Calculated properties

Stillinger-Weber (force field) run on zinc selenide, +1.5% biaxial strain in the (001) plane finished: strain-induced change in total energy = 2.992 meV atom⁻¹, ⟨σ_∥⟩ (tension positive) = 1.425 GPa
GGA-PBEsol run on TiSO5 (Pnma), -1% uniaxial strain along [010] finished: mean atomic volume = 13.7 Å3/atom; vs lab value: unstrained TiSO5 (Pnma): volume = 12.95 Å³/atom (298 K, diffraction)
GGA-PBEsol run on gallium aluminum antimonide (GaAl₂Sb₃) (No. 44), +1.5% uniaxial strain along [010] (remark: doubtful) finished: low-frequency dielectric constant = 15.5
SevenNet-0 (machine-learned potential) run on tantalum selenide (Ta₂Se₅) (No. 25) finished: formation energy from the elements = -0.44 eV per atom
r²SCAN run on intermetallic CoCuAl₂ (No. 10) finished: DOS near E_F (about ±0.2 eV) = 0.516 states/eV per atom, average band velocity magnitude at E_F = 4.515 10⁵ m/s
WC run on L10 PtCo (P4/mmm) (remark: not the ground state) finished: DOS near E_F (about ±0.4 eV) = 1.565 states/eV per atom, maximum local spin moment = 1.560 Bohr magnetons; vs lab value: ordered moment = 1.7 μB (for Co, on a powder)
r²SCAN run on sodium lanthanum vanadium oxide (NaLaVO₄) (No. 129) finished: maximum local spin moment = 0.940 Bohr magnetons
MS2 run on barium tin zirconium oxide (BaSnZr₂O₆) (No. 63) (remark: doubtful: it includes the strain energy of another functional's geometry) finished: formation energy from the elements = -3.04 eV per atom
B3LYP run on rock-salt ScN (Fm-3m), +3% biaxial strain in the (001) plane finished: computed E_g = 1.35 eV; vs lab value: unstrained ScN (rock salt, Fm-3m): band gap = 1.2 eV (ARPES)
LDA run on intermetallic PdPb₂ (No. 140) finished: computed E_g = 0.00 eV; vs lab value: band gap = 0 eV (a metal, no gap)
GGA-PBE run on rhenium manganese silicide (Re₁₁MnSi₄) (No. 38) finished: formation energy from the elements = -0.10 eV per atom
TPSS run on Pb2ZrNbO6 (P4/mmm), +2% uniaxial strain along [001] finished: mean atomic volume = 14.2 Å3/atom
PBE+D3(BJ) run on In3B5N8 (P3m1) finished: DOS near E_F (about ±0.4 eV) = 0.263 states/eV per atom
GGA-PBEsol run on PbCdSSe (No. 160) finished: unit cell dimension a = 4.076 Å, c = 19.92 Å, density = 7.485 g/cm^3, average distance from each atom to its closest neighbor = 2.815 Å, distance from selenium to the closest atom in its first coordination shell = 2.837 Å, distance from selenium to the furthest atom in its first coordination sphere = 3.008 Å
PET-OMat-S (machine-learned potential) run on copper bismuth bromide (Cu₂BiBr) (No. 187) finished: formation energy from the elements = 0.09 eV per atom
r²SCAN run on potassium nickel tungsten oxide (KNiW₂O₈) (No. 164) finished: computed E_CBM − E_VBM over the mesh k-points only (may exceed the true E_g, taken as 0 if below 0.1 eV) = 0.00 eV
HSE06 run on lithium manganese(III) oxide (No. 2), -1.5% biaxial strain in the (001) plane finished: computed E_g = 3.64 eV
r²SCAN run on gallium arsenide finished: mean atomic volume = 22.7 Å3/atom; vs lab value: volume = 22.59 Å³/atom (diffraction)
GGA-PBEsol run on cobalt zinc oxide (CoZnO₂) (No. 8) finished: average of the 4 shortest interatomic distances from the Co site = 1.944 Å
GFN1-xTB (tight binding) run on ordered AlP₀.₆As₀.₄ (No. 119) finished: Voigt–Reuss–Hill shear modulus = 33.70 GPa, E_Hill = 86.92 GPa, elastic constant C11 = 121.8 GPa, elastic constant C12 = 30.02 GPa, elastic constant C13 = 54.34 GPa, elastic constant C33 = 98.42 GPa
LDA run on Sc₂Se₂Te (No. 119) (remark: doubtful: the cell is unstable against strain in DFT) finished: elastic constant C11 = 82.31 GPa, elastic constant C12 = 42.20 GPa, elastic constant C13 = 47.00 GPa, elastic constant C33 = 127.7 GPa, elastic constant C44 = -9.93 GPa
GGA-PBE run on intermetallic Mn₅Ga₃ (No. 193) finished: density = 7.196 g/cm^3, average distance from each atom to its closest neighbor = 2.493 Å, unit cell dimension a = 7.183 Å, c = 4.998 Å, average of the 11 shortest interatomic distances from the Ga site = 2.641 Å
GGA-PBE run on dysprosium cobalt tin germanide (DyCo₂SnGe) (No. 107) finished: DOS near E_F (about ±0.2 eV) = 1.609 states/eV per atom, spin polarization near the Fermi level = -52.00 %, maximum local spin moment = 4.562 Bohr magnetons
LDA run on SnCd₃Se₂Te₂ (No. 99), +3% biaxial strain in the (001) plane finished: mean atomic volume = 26.3 Å3/atom